PBEsol gives AgBa2TlI6 (R3) (remark: without LO-TO splitting) a highest zone-center phonon frequency of 101 cm-1. rVV10 predicts that ordered In1.5Al0.5Se3 (Cm) (remark: without LO-TO splitting) has a highest zone-center phonon frequency of 407 cm-1. PBEsol predicts that TiIr5 (Cmmm) (remark: without LO-TO splitting) has a highest zone-center phonon frequency of 267 cm-1. HSE06+D3(BJ) gives AgAuCl4 (C2/c) (biaxial ε∥ = +2%, (001) plane) (remark: without LO-TO splitting) a highest zone-center phonon frequency of 364 cm-1. PET-OMAD-S (machine-learned potential) predicts that SrIn4Bi2 (C2/m) (on the lattice of BaIn4Bi2) (remark: doubtful: it relaxed to a cell whose proportions differ from the given one's by over 8%; without LO-TO splitting) has a highest zone-center phonon frequency of 116 cm-1. r2SCAN gives In5Ga2Sb3As4 (R3m) (remark: without LO-TO splitting) a highest zone-center phonon frequency of 246 cm-1. HSE06 predicts that chalcopyrite AgGaS2 (I-42d) (-3% biaxial strain in the (110) plane) (remark: without LO-TO splitting) has a highest zone-center phonon frequency of 380 cm-1. In experiments on unstrained AgGaS2 (I-42d), the highest zone-centre phonon is 368 cm⁻¹ (a transverse E mode). PBEsol gives PtNi3O6 (R3) (remark: without LO-TO splitting) a highest zone-center phonon frequency of 603 cm-1.